With r2SCAN+U, we obtain for CuNbO3 [C2/m] a computed lowest direct bandgap of 1.77 eV. When it is measured, the smallest direct gap is 2.09 eV (powder, diffuse reflectance).

With hybrid DFT (HSE06), we obtain for YI2Cl [C2/m] a computed lowest direct bandgap of 3.88 eV.

With hybrid DFT (HSE06), we obtain for Mg2Si5N8 [Pmn21] a computed lowest direct bandgap of 4.97 eV.

With hybrid DFT (HSE06), we obtain for Sm2PdO4 [P2_1/c] (remark: 4f levels left out) a computed lowest direct bandgap of 1.81 eV.

With hybrid DFT (HSE06), we obtain for Al9Si2O16(BO3) [Cm] a computed lowest direct bandgap of 6.91 eV.

With hybrid DFT (HSE06), we obtain for Na2H(BH4) [Cm] a computed lowest direct bandgap of 5.69 eV.

Calculations on Ba3P14 [P2_1/c] with hybrid DFT (HSE06) yield a computed lowest direct bandgap of 2.47 eV.

Calculations on La3SiO2N3 [Fmm2] with hybrid DFT (HSE06) yield a computed lowest direct bandgap of 2.53 eV, a D_calc of 6.75 g/cm^3 and a decomposition energy ΔEd (compound minus competing phases) of 40 meV atom⁻¹.

With hybrid DFT (HSE06), we obtain for Rb2AsS3 [P21/c] a computed lowest direct bandgap of 2.93 eV and a computed E_gap with SO coupling of 2.91 eV.

Calculations on YRhTe [F-43m] with hybrid DFT (HSE06) yield a computed lowest direct bandgap of 0.89 eV.

With hybrid DFT (HSE06), we obtain for CuAlSeS [Pmm2] a computed lowest direct bandgap of 2.26 eV.

Calculations on NaSrTeF [P4/nmm] with hybrid DFT (HSE06) yield a computed lowest direct bandgap of 3.37 eV.

Calculations on Ruddlesden-Popper Sr3Fe2O6 with hybrid DFT (HSE06) yield a computed lowest direct bandgap of 3.60 eV, a D_calc of 5.16 g/cm^3 and a decomposition energy ΔEd (compound minus competing phases) of -14 meV atom⁻¹.

Calculations on MgTiN2 [R-3m] with r2SCANh yield a computed lowest direct bandgap of 2.41 eV, a D_calc of 4.29 g/cm^3 and a decomposition energy ΔEd (compound minus competing phases) of -134 meV atom⁻¹.

With hybrid DFT (HSE06), we obtain for K2MgBr4 [Cmmm] a computed lowest direct bandgap of 5.15 eV.

Calculations on YIn(AsO4)2 [I-4m2] with DFT (r2SCAN) yield a computed lowest direct bandgap of 3.35 eV.

Calculations on Tl4SeI2 [Pbam] with hybrid DFT (HSE06) yield a computed lowest direct bandgap of 1.62 eV.

Calculations on Ra2GaSbS5 [Pnma] with r2SCAN+rVV10 yield a computed lowest direct bandgap of 2.69 eV.

Calculations on NaSbTeO6 [P-31c] with hybrid DFT (HSE06) yield a computed lowest direct bandgap of 4.63 eV.

Calculations on AgZn2GaSe4 [I-42m] with hybrid DFT (HSE06) yield a computed lowest direct bandgap of 1.84 eV.

Calculations on Cu2GaBS4 [I-42m] with hybrid DFT (HSE06) yield a computed lowest direct bandgap of 1.90 eV and a computed E_gap with SO coupling of 1.89 eV.

With hybrid DFT (HSE06), we obtain for BaPtH6 [R-3m] a computed lowest direct bandgap of 3.74 eV.

Calculations on Ca3(AsO4)2 (tricalcium arsenate) [R-3m] with hybrid DFT (HSE06) yield a computed lowest direct bandgap of 6.19 eV.

Calculations on monoclinic sodium antimony disulfide [C2/c] with hybrid DFT (HSE06) yield a computed lowest direct bandgap of 1.45 eV and a computed E_gap with SO coupling of 1.36 eV. When it is measured, the optical gap is 1.73 eV (at room temperature, by diffuse reflectance, on a powder). When NaSbS2 (alloy, Fm-3m) is measured, the smallest direct gap is 2.0 eV (film, optical absorption).

With hybrid DFT (HSE06), we obtain for InAsSe [Pnma] a computed lowest direct bandgap of 1.33 eV.

With hybrid DFT (HSE06), we obtain for AlTiNbO6 [P42nm] a computed lowest direct bandgap of 3.49 eV.

With hybrid DFT (HSE06), we obtain for calcite-type scandium borate a computed lowest direct bandgap of 6.30 eV.

With hybrid DFT (HSE06), we obtain for LiMgH3 [R3c] a computed lowest direct bandgap of 5.47 eV.

With hybrid DFT (HSE06), we obtain for rock-salt lead(II) telluride [Fm-3m] a computed lowest direct bandgap of 1.15 eV. Measurements on it find a smallest direct gap of 0.32 eV (rocksalt, 300 K).

With hybrid DFT (HSE06), we obtain for Sc2GeTe4 [C2/m] a computed lowest direct bandgap of 1.58 eV.

With hybrid DFT (HSE06), we obtain for BiScO4 [Cmmm] a computed lowest direct bandgap of 1.75 eV.

Calculations on Li5PS [P6_3/mmc] with hybrid DFT (HSE06) yield a computed lowest direct bandgap of 3.14 eV.